Calculated properties

crystal; symmetry; case; observed; method; result
Nb2SiTe4; P-1; -; -; perturbation theory (r²SCAN); electronic permittivity, as AMSET was given it 16.9
CuAlTe2; I-42d; -; band gap 2.06 eV; QSGW with the vertex; "band gap by QSGW with the vertex 2.61 eV; least direct gap by QSGW with the vertex 2.61 eV"
1T-ZrSe2; P-3m1; -; -; vdW-DF3-opt2, for its lowest face; "surface energy 0.18 J/m²; ionisation energy of the face 5.71 eV"
Sn₃Te₄; R3̄m; -; -; DFT (PBEsol); calculated band gap 0.00 eV
Sc₄TeS₂(023) surface; Cmcm; -; -; r²SCAN+rVV10; surface energy 1.05 J/m²
Cu₃Nb₂O₈; P1̄; -; -; r²SCAN with the gap of HSE06, with independent particles; "film's extinction coefficient k at 193 nm 1.18; film's refractive index n at 193 nm 2.65"
CuCd₂GaTe₄; I4̄2m; -; -; Boltzmann equation in r²SCAN; "share of the lattice thermal conductivity that is tunnelling between modes at 300 K by the Boltzmann equation in r2SCAN 2.00 %; ratio of the best direction's lattice thermal conductivity to the worst's at 300 K by the Boltzmann equation in r2SCAN 1.10; lattice thermal conductivity in its worst direction at 300 K by the Boltzmann equation in r2SCAN 4.11 W/(m K); mean width of the phonons, as a share of their frequency, at 300 K by the Boltzmann equation in r2SCAN 1.70 %; mean lattice thermal conductivity in r2SCAN at 300 K 4.4 W/(m K)"
YBiSe3; R3m; (11-20) surface; -; r²SCAN+rVV10; surface energy 0.78 J/m²